First-principles data

hexagonal IrNiSi (iridium nickel silicide) (space group P-62m) by PBEsol -> mean atomic volume 12 A^3/atom
trigonal W-Ag compound W$_{2}$Ag (space group P-3m1) by SevenNet-l3i5 (machine-learned potential) -> mean atomic volume 16 A^3/atom
orthorhombic ordered In$_{0.75}$Ga$_{0.25}$P (space group Amm2) by MACE-MPA-0+D3(BJ) (machine-learned potential) -> mean atomic volume 25 A^3/atom
orthorhombic ordered YSc$_{1.5}$Al$_{0.5}$InN$_{4}$ (space group Pmm2) by PBE -> mean atomic volume 12 A^3/atom
tetragonal ordered RbCl$_{0.5}$I$_{0.5}$ (space group P4/mmm) by revPBE+D3(BJ) -> mean atomic volume 37 A^3/atom
rhombohedral ordered Mg$_{0.8}$Cd$_{0.2}$Se (space group R3m) by PBE -> mean atomic volume 27 A^3/atom
monoclinic ordered In$_{0.6}$Ga$_{0.4}$N (space group Cm) by PET-OMAD-S (machine-learned potential) -> mean atomic volume 14 A^3/atom
trigonal ordered Ga$_{0.5}$Al$_{0.5}$Sb (space group P3m1) by SevenNet-0+D3(BJ) (machine-learned potential) -> mean atomic volume 29 A^3/atom
monoclinic In$_{5}$AlN$_{6}$ (indium aluminum nitride) (space group P2/m) by PET-OMat-S+D3(BJ) (machine-learned potential) -> mean atomic volume 12 A^3/atom
CoNiSi4 (space group P4/mmm) by PBEsol -> mean atomic volume 13 A^3/atom
monoclinic AlGa$_{3}$NAs$_{3}$ (space group Cm) by SevenNet-0 (machine-learned potential) -> mean atomic volume 20 A^3/atom
monoclinic zirconium trisulphide (space group P2$_{1}$/m) by GFN1-xTB (tight binding) (remark: doubtful: it relaxed to a cell whose proportions differ from the given one's by over 8%) -> mean atomic volume 19 A^3/atom
TiO2 (space group P3121) by PBE -> mean atomic volume 20 A^3/atom [experiment: TiO2 (P42/mnm): volume 10.41 Å³/atom (diffraction)]
tetragonal TiNbC$_{2}$ (titanium niobium carbide) (space group P4/mmm) by PBEsol -> mean atomic volume 10 A^3/atom
rhombohedral ordered MoSe$_{1.75}$S$_{0.25}$ (space group R3m) by PBE+D3(BJ) -> mean atomic volume 19 A^3/atom
rock-salt burnt lime by RPBE+D3 -> mean atomic volume 14 A^3/atom [experiment: volume 13.94 Å³/atom (298 K, diffraction)]
orthorhombic Zr$_{2}$TiC$_{3}$ (zirconium titanium carbide) (space group Immm) by PET-OMAD-S (machine-learned potential) -> mean atomic volume 12 A^3/atom
monoclinic ordered In$_{0.5}$Ga$_{0.5}$Se$_{0.5}$Te$_{0.5}$ (space group Pm) by PET-OMat-S+D3(BJ) (machine-learned potential) -> mean atomic volume 30 A^3/atom
cubic ordered GaSb$_{0.75}$As$_{0.25}$ (space group P-43m) by MACE-MPA-0 (machine-learned potential) -> mean atomic volume 28 A^3/atom
gamma-tin difluoride by PBEsol -> mean atomic volume 17 A^3/atom [experiment: SnF2 (P212121): volume 18.11 Å³/atom (diffraction)]
tetragonal Rh-Cu-Al compound RhCuAl$_{4}$ (space group I422) by PET-OMat-S (machine-learned potential) -> mean atomic volume 15 A^3/atom
SnGe (space group P-3m1) by PET-MAD-S 1.6 (machine-learned potential) -> mean atomic volume 29 A^3/atom
rhombohedral carbon (space group R-3m) by LDA -> mean atomic volume 9 A^3/atom [experiment: C (Fd-3m): volume 5.67 Å³/atom (293 K, diffraction)]
In3GaP3As (space group P1) by r2SCAN -> mean atomic volume 25 A^3/atom